DFT results

BaSrZrTiO6 (Pmmm) by PBEsol (remark: doubtful) => mh* (harmonic average over directions) 1.286 m_0
monoclinic Sb4Te5Se (Cm), (010) surface, 6.3-Å-thick slab by LDA => work function Φ 4.54 eV
rhombohedral AlInN2 (R3m), (11-20) surface, 9.9-Å-thick slab by r2SCAN => VBM depth below vacuum 5.30 eV
Ni (nickel), (0001)-oriented film, ≈12 Å thick, Ni → Cu substitution at the outermost Ni sites by r2SCAN => net magnetic moment μ 0.45 Bohr magnetons per atom
YLuO3 (P3m1), (11-20) surface, 7.3 Å film by HSE06@PBE => VBM depth below vacuum 5.79 eV
hexagonal Fe4MnTa (P6_3mc) by PBEsol => electronic DOS in a window of about ±0.4 eV centered on the Fermi energy 1.228 states/eV per atom, spin polarization near the Fermi level -7.84 %, maximum site-projected spin moment 3.000 μB
orthorhombic GaInAs2 (Pmn2_1), (100) surface, 6.2-Å-thick slab by HSEsol => calculated smallest valence-to-conduction band gap at the same k-point 0.919 eV; vs experiment: bulk Ga0.5In0.5As (alloy, F-43m): band gap 0.75 eV
rhombohedral BiSbSTe2 (R3m), two-dimensional (2D) nanosheet, 1-layer by HSE06 (remark: doubtful: the step to a band edge, which was taken from another method's bands, may not hold here) => calculated Eg 1.72 eV
cubic Cs2PtI6 (cesium platinum iodide) (Fm-3m), (111) surface, 13.0-Å-thick slab by PBE => conduction band minimum below the vacuum level 4.59 eV
CsCl-type AgLi by LDA (VWN) => electronic DOS in a window of about ±0.2 eV centered on the Fermi energy 0.293 states/eV per atom
RuRh5 (C2/m), (100) surface, 5.7 Å film by PBEsol => mean distance to the closest neighbouring atom 2.602 angstrom, slab thickness between the outermost nuclei 3.594 angstrom, min. internuclear distance 2.599 angstrom
monoclinic Bi2SrO4 (C2/m), two-dimensional (2D) nanosheet, 2L by PBE+D3(BJ) => cleavage energy 0.46 J m-2
GaAl3O6 (R3), Sn substituting for Al (site 3 of 3), 1 in 12 by PET-OMat-S (machine-learned potential) => ΔE_sub 5.78 eV
CdZnSeTe (R3m), (11-20) surface, 19.7 Å film by HSE06@PBE => VBM depth below vacuum 5.90 eV
trigonal Rb3As5O9 (P31m), neutral vacancy on the Rb sublattice (V_Rb), cell size N_atoms = 34 by TPSS => total magnetic moment per cell 1 μB, maximum site-projected spin moment 0.095 μB
AlN (F-43m), (110) surface, 6.2 Å film by revPBE+D3(BJ) => calculated smallest valence-to-conduction band gap at the same k-point 2.795 eV; vs experiment: AlN (F-43m): smallest direct gap 5.93 eV (film, spectroscopic ellipsometry)
Pt3HfS3Te2Se3, two-dimensional (2D) nanosheet by PBEsol => mean distance to the closest neighbouring atom 2.478 angstrom, distance between the outermost atomic planes 3.342 angstrom, length of lattice vector a 3.695 angstrom, lattice parameter b 12.51 angstrom, average distance d_avg from Se to the 3 nearest atoms 2.551 angstrom, average distance d_avg from Te to the 3 nearest atoms 2.685 angstrom
Cd4Se2TeS (Pm) by PET-OMAD-S (machine-learned potential) => mixing energy relative to Cd2SeTe and Cd2SeS in the R3m structure 9.118 meV atom⁻¹
trigonal SnSi5C3Ge3 (P3m1), Si-site Al (Al_Si) (site 1 of 5), Al doping level: 6.67% by PBE => electronic DOS in a window of about ±0.4 eV centered on the Fermi energy 0.136 states/eV per atom
rock-salt CsCl (Fm-3m), Te substituting for Cl, 1 in 16 by PBEsol => total magnetic moment per cell 1 μB, maximum site-projected spin moment 0.344 μB
trigonal Mo2W2S5Se3 (P3m1), neutral vacancy on the W sublattice (V_W) (site 1 of 2), vs. pure elements, 36 atoms/cell by PBE+D3(BJ) => E_f 6.21 eV
Au2CuSn3 (P-6m2) by LAK (remark: doubtful: it includes the strain energy of another functional's geometry) => formation energy per atom 0.05 eV per atom
Cs4SnS4 (P-43m) by HSE06 => calculated Eg 3.52 eV
orthorhombic WMoTi2Si8 (C222) by PBE => formation energy per atom -0.46 eV per atom